1. NiTe2 (P63/mmc): r2SCAN (remark: doubtful: it includes the strain energy of another functional's geometry) ΔE relative to R-3m 89.36 meV atom⁻¹
2. BiBa4Te2I (#139): mBEEF mh* (harmonic average over directions) 0.431 m₀
3. GeSiO4 (Cmmm): MACE-MPA-0 (machine-learned potential) cell volume per atom 8.9 A^3/atom
4. V6MnCo (Amm2): HISS (remark: doubtful: it includes the strain energy of another functional's geometry) ΔE relative to the P4/mmm configuration 2.924 meV atom⁻¹
5. Cu4Cr (#87): SevenNet-l3i5 (machine-learned potential) (remark: without LO-TO splitting) top zone-centre optical mode 218 cm-1
6. Ba2BiTaO6 (R-3), at 2 GPa: DD-RSH-CAM computed band gap 4.14 eV [experimental value: Ba2BiTaO6 (R-3): band gap 3.2 eV (film, 40 nm, optical absorption)]
7. Ag2Sb2MnSe6 (#5), C2 order with 44% unlike pairs: PBEsol cell volume per atom 22.8 A^3/atom
8. Y2Ni3InGe4 (P-4m2): vdW-DF-cx (remark: doubtful: it includes the strain energy of another functional's geometry) enthalpy of formation -0.59 eV atom⁻¹
9. C16H8F6O6S2 (P-1), at 1 GPa: HSE06+D3 cell volume per atom 10.6 A^3/atom [experimental value: C16H8F6O6S2 (P-1) at ambient pressure: volume 11.34 Å³/atom (100 K, diffraction)]
10. C26H10F4S4 (#14), at 1.5 GPa: r²SCAN+D3(BJ) longest S bond length in the first coordination shell 1.757 angstrom, relative volume change -8.013 %
11. Ni5Pd2Fe2 (#12), +3% biaxial strain in the (010) plane, other dimensions held: EAM (force field) ΔE vs. the undeformed cell 19.08 meV atom⁻¹, half-trace of the in-plane stress tensor (compression negative) 7.905 GPa
12. RuAc2NaSe6 (#225): PET-OMat-S (machine-learned potential) (remark: not the ground state; without LO-TO splitting) top zone-centre optical mode 304 cm-1
13. Zr4C2NO (#2): BEEF-vdW (remark: doubtful: it includes the strain energy of another functional's geometry) enthalpy of formation -1.59 eV atom⁻¹
14. K2Mg2SbBi (P21/m): PBEsol ΔE relative to the P4mm configuration -0.338 meV atom⁻¹
15. C10H8Cl2CuI2N2 (#2), +0.5% uniaxial strain along [100]: HSE06+D3(BJ) largest on-site spin moment 0.672 Bohr magnetons
16. NaNCO (R3m), at 12 GPa: CHGNet 0.3.0 (machine-learned potential) lowest ω_opt(Γ) (< 0 if imaginary) 168.3 cm-1
17. ZnAg2SiO4 (#82): PBEsol cell volume per atom 12.8 A^3/atom [experimental value: ZnAg2SiO4 (Pc): volume 12.98 Å³/atom (diffraction)]
18. C7H6N4Te3 (P-1): PET-MAD-S 1.6+D3(BJ) (machine-learned potential) enthalpy of formation 0.17 eV atom⁻¹
19. ZrPt5Ag2 (I4/mmm): EAM (force field) GH 28.51 GPa, VRH-averaged elastic modulus E 80.66 GPa, stiffness matrix element C11 184.4 GPa, stiffness matrix element C12 150.4 GPa, stiffness matrix element C13 145.5 GPa, stiffness matrix element C33 169.9 GPa
20. 2H-TaS2: OFR2 near-Fermi-level density of states (DOS, window half-width ≈ 0.2 eV) 0.791 states/eV per atom
21. OsCrKO6 (#149): SCAN cell volume per atom 14.6 A^3/atom
22. NiCo3Ru2 (#6), at 1.5 GPa: r2SCAN net magnetization 1.08 μ_B/atom
23. Cu3Pt2Co (#47): LDA net magnetization 0.38 μ_B/atom
24. BiCa2PO6 (#36): HSE06 cell volume per atom 14.3 A^3/atom
25. MoAl (Pmma): r2SCAN near-Fermi-level density of states (DOS, window half-width ≈ 0.2 eV) 0.530 states/eV per atom, average Fermi velocity 5.453 10⁵ m/s
26. Rh2MnSO8 (#10): PBEsol+DMFT maximum long-time d-shell magnetic moment in the paramagnetic phase 2.978 Bohr magnetons, largest instantaneous d-shell moment m_inst 3.151 Bohr magnetons
27. Bi2Ge3O9 (#176): HSE06 computed minimum vertical band gap 4.486 eV
28. Al2Sc2B3N7 (#44): PBEsol computed minimum vertical band gap 1.253 eV
29. PbAuPdZr (#216): HSEsol computed band gap 0.00 eV
30. CoLiCs2I6 (#164): PBEsol cell volume per atom 36.6 A^3/atom
31. C14H14Cl2HgN2O (#2): PBEsol+D3(BJ) computed band gap 2.18 eV
32. CuSbN2 (#122): PET-OMAD-S (machine-learned potential) bulk modulus K 135 GPa